According to DFT-PBEsol, Heusler InMgNi$_{2}$ has a K$_{0}$ of 122 GPa.
At the DFT-r2SCAN level, B2 CoGa shows an electron-phonon coupling strength λ of 0.113 and an electron MFP at 300 K of 36.33 nm.
At the DFT-r2SCAN level, 3C-SiC (F-43m) shows a volume of 10.4 Å3/atom. When it is measured, the volume is 10.35 Å³/atom (diffraction).
According to EAM (force field), B2 AlCo (Pm$\bar{3}$m, #221) ([110] axis strained uniaxially by +0.75%) (remark: without LO-TO splitting) has a maximum zone-center phonon frequency (no LO-TO splitting) of 378 cm-1.
At the DFT-PBEsol level, c-BN ([001] axis strained uniaxially by +3.6%) shows a computed direct gap E$_{g}$,dir of 8.447 eV. Measurements on BN (hexagonal (h-BN), P63/mmc) find a smallest direct gap of 6.4 eV (film, 300 K, photocurrent spectroscopy).
According to DFT-PBEsol, Cu$_{3}$GaIn$_{2}$O$_{6}$ (C2/m, #12) has a computed electronic band gap of 0.46 eV.
At the DFT-PBEsol level, PtAlCu2 (I-4m2) shows a stiffness matrix element C13 of 169.4 GPa, a stiffness matrix element C33 of 234.2 GPa, a stiffness matrix element C44 of 79.21 GPa, a direction-averaged ω$_{p}$ of 6.892 eV, an intraband plasma frequency ω$_{p}$ (E ∥ ab) of 6.052 eV and a ħω_p,c of 8.322 eV.
At the DFT-PBE level, rock-salt CaS (Fm$\bar{3}$m, #225) (at 3 GPa) shows an effective mass of electrons of 0.41 m₀.